DFT results

1. Ba4Si7Ge [C2]: PBEsol energy of formation -0.4 eV per atom
2. HfZrTa₂Te₈ [No. 10]: LAK calculated band gap 0.0 eV
3. (110) HfZrNbN₃ surface [No. 107], 6.7 Å thin film: PBEsol work function 2.6 eV
4. (112̄0) Cs₂TiPCl surface [No. 187], 6.4 Å thin film: HSE06 (remark: doubtful: this k-mesh is coarse for a metal) ionization potential 3.4 eV
5. (0001) Tl₆TeO₆ surface [No. 148], 3.7 Å thin film: r2SCAN ionization potential 5.5 eV
6. CaAg [No. 63]: PBEsol density of states within about 0.4 eV of the Fermi level 0.534 states/eV per atom
7. (100) BaBiO₂Cl surface [No. 63], 5.8 Å thin film: HSE06 calculated band gap 3.7 eV [lab value: bulk BaBiO2Cl (Cmcm): band gap 3.71 eV (powder, UV-vis diffuse reflectance)]
8. ordered InSb₀.₇₅As₀.₂₅ [No. 215]: PBE volume 34 Å³ per atom
9. MoVS₃Se [No. 156], niobium-on-vanadium substitution, 1 out of 4: PBE+D3(BJ) density of states within about 0.4 eV of the Fermi level 0.275 states/eV per atom, spin polarisation near the Fermi level -13.47 %, net spin moment of the cell 3.272 μB, largest spin moment on one atom 0.804 μB
10. MgZn₃S₃Se [No. 6]: PET-OMat-S (machine-learned potential) volume 22 Å³ per atom
11. Ge₇C [No. 215]: PET-OMat-S (machine-learned potential) volume 20 Å³ per atom
12. TaNbAl10 [P312]: LDA (remark: doubtful) density of states within about 0.4 eV of the Fermi level 0.492 states/eV per atom
13. HfZrN2I2 [R3m], neutral Cu interstitial, 24-atom cell: PBE+D3(BJ) largest shift of a host atom 0.087 Å
14. α-CuV2O6 [P-1], (100) surface, 13.3 Å film: LDA (remark: doubtful) largest spin moment on one atom 0.228 μB
15. rh-diindium trioxide: PBE+D3(BJ) calculated smallest direct gap 1.246 eV [lab value: In2O3 (cubic, Ia-3): band gap 2.8 eV]
16. SnO [Pmn21]: r²SCAN+rVV10 volume 19 Å³ per atom [lab value: SnO (P4/nmm): volume 17.46 Å³/atom (diffraction)]